Simulation summary

Compound & Space group & System & Method & Remark & Result & experiment \\
\hline
orthorhombic InLiS$_2$ & - & sheared by +0.75% between the [100] and [010] axes & DFT-PBE & without LO-TO splitting & top zone-centre optical mode 361 cm⁻¹ & InLiS2 (Pna21): highest zone-centre phonon 400 cm⁻¹ (at room temperature, by infrared reflectivity, on a single crystal) \\
hexagonal Ag$_2$O & - & +3% equibiaxial strain in (0001) & LAK & - & V/N 16.0 Å³ per atom & unstrained Ag2O (Pn-3m): volume 17.50 Å³/atom (diffraction) \\
Ruddlesden–Popper TiLaLiO$_4$ & - & -0.75% equibiaxial strain in (001) & DFT-PBE & - & strain along the (001) plane normal 1.235 % & - \\
HfSSe & - & free-standing 2D crystal & DFT-PBE & - & conduction band minimum below the vacuum level 4.96 eV & - \\
GaAl$_5$N$_6$ & P31m & - & DFT-PBE & - & electron effective mass 0.28 m0 & - \\
MoHfN$_2$ & P$\bar{3}$m1 & - & DFT-r2SCAN & - & V/N 10.9 Å³ per atom & - \\
RuNbO4 & Cmmm & - & DFT-PBE & - & mean density of states in a window of roughly ±0.2 eV centred on E$_F$ 0.566 states/eV per atom; degree of spin polarisation around E$_F$ -44.76 %; largest on-site spin moment 0.624 Bohr magnetons & - \\
ordered GeSe$_{0.5}$Te$_{0.5}$ & Cm & - & SevenNet-l3i5 (machine-learned potential) & - & V/N 26.1 Å³ per atom & - \\
CuSbF$_4$ & Cmmm & - & SevenNet-l3i5 (machine-learned potential) & - & E$_{form}$ -1.80 eV per atom & - \\
Mo$_3$V$_3$Nb$_2$ & Pmm2 & - & DFT-PBE & - & ρ$_{calc}$ 8.404 g/cm^3; mean NN distance 2.652 angstrom; cell length a 3.142 angstrom; b 4.496 angstrom; lattice parameter c 8.761 angstrom; mean distance between the niobium site and the 14 closest atoms 2.924 angstrom & - \\
W$_3$NbTa$_2$ & Cmmm & -2% equibiaxial strain in (001) & DFT-PBE & - & theoretical E$_{gap}$ 0.00 eV & - \\
Al$_2$Co$_4$NbTi & P4/mmm & - & PET-OMat-S (machine-learned potential) & - & V/N 12.9 Å³ per atom & - \\
La & Im-3m & - & SCAN & - & V/N 38.1 Å³ per atom & La (Fm-3m): volume 37.30 Å³/atom (diffraction) \\
ordered GeS$_{0.5}$Se$_{0.5}$ & - & free-standing 2D crystal, +1% in-plane biaxial strain & DFT-PBE & doubtful: it relaxed to a cell whose proportions differ from the given one's by over 8% & IP 4.75 eV & - \\
ScPbPBr2 & P-6m2 & - & r2SCAN+rVV10 & - & hole effective mass (harmonic mean over directions) 1.299 m0 & - \\
SnNa$_4$O$_4$ & P$\bar{1}$ & uniaxial [001] strain of +2%, laterally clamped & DFT-PBE & - & E$_{strained}$ − E$_{unstrained}$ 1.252 meV atom⁻¹; stress along the uniaxial loading direction (positive for tension) 1.446 GPa & - \\
Au$_3$Ir$_3$Mn$_2$ & P$\bar{4}$m2 & - & DFT-r2SCAN & - & total magnetic moment per atom 1.02 μB/atom & - \\
TaZr$_5$C$_4$ & P3m1 & - & DFT-PBE & - & mean density of states in a window of roughly ±0.2 eV centred on E$_F$ 0.533 states/eV per atom & - \\
Hf$_2$In$_2$O$_7$ & C2/m & - & DFT-PBEsol & doubtful & hole effective mass (harmonic mean over directions) 2.565 m0 & - \\
VN & P6$_3$mc & - & DFT-PBE & - & mean density of states in a window of roughly ±0.2 eV centred on E$_F$ 0.474 states/eV per atom & - \\
ordered Ge$_{0.5}$Si$_{2.5}$N$_4$ & R$\bar{3}$m & - & GFN1-xTB (tight binding) & - & theoretical E$_{gap}$ 2.12 eV & - \\
NbZrCN & P4/mmm & - & MACE-MPA-0 (machine-learned potential) & - & second-order elastic constant C$_{44}$ 105.0 GPa; ν$_H$ 0.286; isotropic aggregate V$_P$ 8.052 km/s; polycrystalline shear wave velocity 4.405 km/s; elastic-constant Debye temperature T$_D$ 643.0 K & - \\
ZnAgCa & C2/m & - & WC & - & mean density of states in a window of roughly ±0.2 eV centred on E$_F$ 0.552 states/eV per atom & - \\
In$_3$PAs$_2$ & C222 & - & MACE-MPA-0 (machine-learned potential) & - & bulk modulus K 58 GPa & - \\